DFT results

crystal	space group	system	method	remark	result	measured
Cu₂SiO₃	Imm2	-	r²SCAN	-	highest frozen-ion linear electro-optic coefficient 1.86 pm/V	-
Ni3In	P63/mmc	-	r²SCAN	-	u_rms of Ni along c at 298 K 0.072 Å; root mean square atomic displacement (Ni, ⊥ c, 298 K) 0.082 Å; u_rms of In along c at 298 K 0.074 Å; root mean square atomic displacement (In, ⊥ c, 298 K) 0.071 Å	-
Sr₃YRhO₆	R3̄c	-	r²SCAN	-	average linear TEC at T = 100 K 6.0 ppm/K; average linear TEC at T = 200 K 9.7 ppm/K; average linear TEC at T = 300 K 11.2 ppm/K; average linear TEC at T = 400 K 11.9 ppm/K; average linear TEC at T = 500 K 12.3 ppm/K; average linear TEC at T = 700 K 12.6 ppm/K	-
Al₂BiSb	I4̄2d	-	r2SCAN+rVV10 and r2SCAN	-	position of the strongest Raman peak 306 cm⁻¹; percentage share of the strongest Raman line in the spectrum's area 38; Raman scattering efficiency S of the strongest mode 4000 ×10⁻⁹ per cm per sr; total Raman scattering efficiency 10000 ×10⁻⁹ per cm per sr; average high-frequency dielectric constant ε∞ 12.01	-
α-Ga2O3	R-3c	-	r²SCAN	-	1D u_rms(Ga) at 298 K 0.060 Å; 1D u_rms(O) at 298 K 0.065 Å	-
AgTaTeO₆	P3̄1c	electrons	r2SCAN+SOC	The undoped crystal's own electrons and holes change the coefficient by 10 μV/K or more up to 10¹⁸ per cm³ at 900 K, and the second set's often at heavier doping and lower temperature too. Those values hang on the gap, and on giving electrons and holes the same relaxation time. r2SCAN usually makes a gap too narrow. HSE06 gives these bands a gap of 2.26 eV	S at carrier concentration 1e+18 cm⁻³ and T = 300 K -534 μV/K; S at carrier concentration 1e+19 cm⁻³ and T = 300 K -339 μV/K; S at carrier concentration 1e+20 cm⁻³ and T = 300 K -158 μV/K; S at carrier concentration 1e+21 cm⁻³ and T = 300 K -26 μV/K	-
Li₂SiO₃	Cmc2₁	electrons	HSE06+SOC	-	(S²σ/τ)_max at T = 300 K 3.1 ×10¹⁰ W/(m K² s); (S²σ/τ)_max at T = 600 K 8.6 ×10¹⁰ W/(m K² s); (S²σ/τ)_max at T = 900 K 16 ×10¹⁰ W/(m K² s)	-
YBi₂InO₆	P2₁/c	holes	HSE06+SOC	-	(S²σ/τ)_max at T = 300 K 18 ×10¹⁰ W/(m K² s); (S²σ/τ)_max at T = 600 K 27 ×10¹⁰ W/(m K² s); (S²σ/τ)_max at T = 900 K 28 ×10¹⁰ W/(m K² s)	-
FeVSbO6	P42nm	-	r2SCAN+U and HSE06	signs depend on the cell's orientation	piezoelectric strain tensor component d15 0.2 pC/N; piezoelectric strain tensor component d31 0.2 pC/N; piezoelectric strain tensor component d33 0.7 pC/N	-
BaTiSiO₅	C2/c	-	r²SCAN	has imaginary modes; without LO-TO splitting	maximum zone-center phonon frequency (no LO-TO splitting) 931 cm⁻¹	-
SrMg₃TiN₄	Cm	-	r²SCAN	-	largest ωLO among the polar modes 800 cm⁻¹	-
double perovskite Y₂CoMnO₆	-	-	r2SCAN+U	-	rms displacement of Y along the a axis at 298 K 0.068 Å; root-mean-square displacement of yttrium atoms along b at 298 K 0.062 Å; u_rms of Y along c at 298 K 0.069 Å; rms displacement of Co along the a axis at 298 K 0.063 Å; root-mean-square displacement of cobalt atoms along b at 298 K 0.064 Å; u_rms of Co along c at 298 K 0.061 Å	-
Sc2Se3	R-3	-	HSE06+SOC	-	thermoelectric power of the undoped crystal at 900 K with density-of-states scattering 872 μV/K	-
Hf₂V₃Ir	R3̄m	-	PBEsol+SOC	-	Drude plasma energy 3.1 eV; root-mean-square Fermi velocity 0.35 ×10⁶ m/s; ω_log 22 meV; root-mean-square phonon energy ħω_2 weighted by electron–phonon coupling 25 meV; electron-phonon coupling constant λ times mean square phonon energy 130 meV²; phonon energy at which the cumulative electron-phonon coupling λ(ω) reaches half its total 28 meV	-
In2SeS2	P-3m1	electrons	HSE06+SOC	-	S at carrier concentration 1e+18 cm⁻³ and T = 300 K -426 μV/K; S at carrier concentration 1e+19 cm⁻³ and T = 300 K -233 μV/K; S at carrier concentration 1e+20 cm⁻³ and T = 300 K -81 μV/K	-
beta-AgVO3	Cm	-	r²SCAN	-	rate of change of the top mode's frequency with pressure 0.3 cm-1/GPa; −d ln ω_max/d ln V 0.03; minimum phonon Gruneisen parameter with a low-frequency cutoff of 50 cm-1 -0.12; incompressibility 77 GPa	-
TaSi2	I4/mmm	-	PBEsol+SOC	-	phonon energy at 50% accumulation of the 77 K electrical resistivity 17 meV	-
FeSi-type OsSi	-	-	HSE06+SOC	-	undoped electrical conductivity over relaxation time at 600 K 0.0093 ×10¹⁸ per Ω m s; undoped electrical conductivity over relaxation time at 900 K 0.19 ×10¹⁸ per Ω m s	-
K2(HCO3)F·H2O	P21/m	electrons	HSE06+SOC	-	(S²σ/τ)_max at T = 300 K 3.2 ×10¹⁰ W/(m K² s); (S²σ/τ)_max at T = 600 K 9.1 ×10¹⁰ W/(m K² s); (S²σ/τ)_max at T = 900 K 17 ×10¹⁰ W/(m K² s)	-
MgCrO(PO4)	C2/c	-	r2SCAN+U	has imaginary modes; without LO-TO splitting	maximum zone-center phonon frequency (no LO-TO splitting) 1075 cm⁻¹	-
Ba₃GeO₄	Pmn2₁	-	r²SCAN	-	n (E ∥ a) 2.140; refractive index for light polarized along the b axis 1.985; refractive index for polarisation parallel to the c-axis 1.986	-
CaH₄P₂O₈	P1̄	-	r²SCAN	has imaginary modes	optical permittivity ε_opt 2.52; optical refractive index 1.59; double refraction 0.064; R (below Eg) 0.052; optical polarizability 12.0 Å³ per formula unit; largest ωLO among the polar modes 3506 cm⁻¹	refractive index 1.547 (triclinic, at 589 nm, least principal value)
AgCrP₂S₆	P2/c	-	r2SCAN+rVV10	without LO-TO splitting	maximum zone-center phonon frequency (no LO-TO splitting) 659 cm⁻¹	highest zone-centre phonon 656.8 cm⁻¹ (Raman scattering)
BiAlTeO6	P312	at 300 K	r²SCAN	-	lattice thermal conductivity along the a axis within a single 100 nm grain 5.2 W/(m·K); b-axis κph within one 100 nm crystallite 5.2 W/(m·K); phonon thermal conductivity in the c direction inside one 100 nm grain 3.6 W/(m·K)	-
Sr₃AgPtO₆	R3̄c	-	r²SCAN	-	1D u_rms(Ag) at 0 K 0.050 Å; 1D u_rms(Sr) at 0 K 0.039 Å; 1D u_rms(Pt) at 0 K 0.026 Å; 1D u_rms(O) at 0 K 0.059 Å	-
SrZrV2O8	C2/m	-	r²SCAN	-	strongest infrared line wavenumber 698 cm⁻¹; infrared intensity IIR of the strongest IR-active phonon 3803 km/mol; summed IR intensity ΣI_IR 13969 km/mol; largest ωLO among the polar modes 995 cm⁻¹	-
La₂Zr₂O₅S₂	I4/mmm	holes	r2SCAN+SOC	-	S at carrier concentration 1e+18 cm⁻³ and T = 600 K 631 μV/K; S at carrier concentration 1e+19 cm⁻³ and T = 600 K 434 μV/K; S at carrier concentration 1e+20 cm⁻³ and T = 600 K 246 μV/K; S at carrier concentration 1e+21 cm⁻³ and T = 600 K 117 μV/K	-
ordered Ba₀.₂₅Sr₀.₇₅O	Cmmm	-	r²SCAN	-	αh 5.23; hole-polaron binding energy Eb 307 meV; mean LO phonon frequency ωLO 54 meV	-
CaCu₂O₃	Pmmn	at T = 600 K	r²SCAN	-	3rd-order/2nd-order force ratio in percent for thermal displacements with classical statistics 28; percentage of the inverse lifetime of heat-carrying phonons due to four-phonon collisions 13; Wigner coherence term as a percentage of total κL 13	-
Na3CaMg3AlF14	R-3m	holes	r2SCAN+SOC	The holes are so heavy that they may hop rather than move in bands, which the calculation assumes	(S²σ/τ)_max at T = 300 K 3.7 ×10¹⁰ W/(m K² s); (S²σ/τ)_max at T = 600 K 4.2 ×10¹⁰ W/(m K² s); (S²σ/τ)_max at T = 900 K 4.6 ×10¹⁰ W/(m K² s)	-
O'3-NaNiO₂	-	at T = 300 K	r2SCAN+U	-	a-axis lattice thermal conductivity 13 W/(m·K); LTC along the b-axis 30 W/(m·K); lattice thermal conductivity along the c axis 8.6 W/(m·K)	-
Na₄MgGe₂Se₆	C2	-	r²SCAN	-	longitudinal e_max 0.06 C/m²; longitudinal d_max 1.7 pC/N; maximum piezoelectric strain constant in shear 3.7 pC/N; magnitude of the hydrostatic piezoelectric strain constant 0.2 pC/N; longitudinal g_max 17.0 mV m/N; maximum k_t² 0.1 %	-